| compound | symmetry | system | method | remark | result | observed |
|---|---|---|---|---|---|---|
| ordered Sn₀.₅Ge₀.₅Se | Pmn2₁ | - | LDA | - | calculated smallest direct gap 0.755 eV | - |
| ZrHf₅CN₅ | Cm | uniaxial [001] strain of -2.4% | PBEsol | - | mean atomic volume 11.5 A^3/atom | - |
| BiSbTe₃ | P2₁/m | - | PET-OMat-S+D3(BJ) (machine-learned potential) | - | mean atomic volume 32.9 A^3/atom | - |
| GaBi₂ScO₆ | R3̄ | same cell size and shape as ScBi₂AlO₆ | HSE06 | - | calculated band gap 3.78 eV | - |
| MgO | Fm3̄m | +1.2% biaxial strain parallel to (111) | PBE | without LO-TO splitting | highest Γ-point phonon frequency 354 cm⁻¹ | unstrained MgO (rocksalt, Fm-3m): highest zone-centre phonon = 396 cm⁻¹ (single crystal, 300 K, infrared spectroscopic ellipsometry) |
| SnGa₄SiO₁₀ | Amm2 | same cell size and shape as Al₄SnSiO₁₀ | PBE+D3(BJ) | - | calculated smallest direct gap 3.353 eV | - |
| WO3 | Pm-3m | -2% uniaxial strain along [001] | rev-vdW-DF2 | - | calculated band gap 0.51 eV | WO3 (P21/c): band gap = 2.8 eV (n-type) |
| ordered AlP₀.₅As₀.₅ | P3m1 | (0001)-plane biaxial strain: +2%, cell clamped out of plane | LDA | - | softest optical mode frequency at q = 0 (negative if unstable) 50.29 cm⁻¹; average high-frequency dielectric constant 9.024; zero-frequency electronic refractive index (directional average) 3.004 | - |
| AlScZnO₄ | Imma | - | HSE06 | - | calculated band gap 5.17 eV | - |
| KAgAlF5 | Pmmm | +3.38% shear strain between [001] and [100] | PBE+D3 | - | strain energy per atom 0.804 meV per atom; τ 0.306 GPa | - |
| anti-Ruddlesden-Popper Ca₄Sb₂O | - | same cell size and shape as Ca₄Bi₂O | PBEsol | - | K0 45 GPa | - |
| AlRu₂Nb | P4/mmm | [110]–[001] shear strain: +6.75% | LDA | - | N(E) within ~0.2 eV of EF 0.332 states/eV per atom; average electron speed at the Fermi level 4.260 10⁵ m/s; strain energy per atom 22.12 meV per atom; τ 7.436 GPa | - |
| Cd₄S₂SeTe | P3m1 | - | SevenNet-0+D3(BJ) (machine-learned potential) | - | softest optical mode frequency at q = 0 (negative if unstable) 22.59 cm⁻¹ | - |
| rocksalt ScN | Fm3̄m | -1.5% biaxial strain parallel to (001) | TPSS | - | mean atomic volume 11.2 A^3/atom | unstrained ScN (Fm-3m): volume = 11.39 Å³/atom (diffraction) |
| CHfSiO₆ | P1 | +1% biaxial strain parallel to (100) | HSE06@PBE | - | calculated smallest direct gap 6.726 eV | - |
| CuK₂Sb | Cmcm | -1% biaxial strain parallel to (001) | PBE | - | electron effective mass m* 0.43 m_0 | - |
| Zn₄MgHf | Pmma | (001)-plane biaxial strain: +1.5%, cell clamped out of plane | PBE | - | N(E) within ~0.4 eV of EF 0.499 states/eV per atom; strain energy per atom 4.128 meV per atom; avg. in-plane stress (+ = tension) 2.757 GPa | - |
| Ti₂N₂ClBr | Pmm2 | - | LDA | - | softest optical mode frequency at q = 0 (negative if unstable) 81.06 cm⁻¹ | - |
| γ-TeO₂ | P2₁2₁2₁ | -1% biaxial strain parallel to (100) | PBE | - | maximum first-shell bond length around oxygen 2.098 angstrom; (100) out-of-plane strain 0.205 % | - |
| Ti3Mo3Co7 | R3m | +0.75% biaxial strain in the (11-20) plane | r²SCAN | - | calculated band gap 0.00 eV | - |
| BiSbSTe₂ | R3m | - | r²SCAN+D4 | - | electron effective mass m* 0.19 m_0 | - |
| Ga₄SbAs₂P | P4̄2m | +1% biaxial strain parallel to (001) | PBE | - | mean atomic volume 24.8 A^3/atom | - |
| BiSbSeTe₂ | Cm | (001)-plane biaxial strain: +2%, cell clamped out of plane | PBE+D3(BJ) | doubtful: the gap is so narrow that the bands may be inverted | hole effective mass (harmonic mean over directions) 0.141 m_0 | - |
| PdPtSe₂S₂ | - | 2D form, +0.5% uniaxial strain along the shortest lattice vector | PBEsol+SOC | doubtful | EA 4.49 eV | - |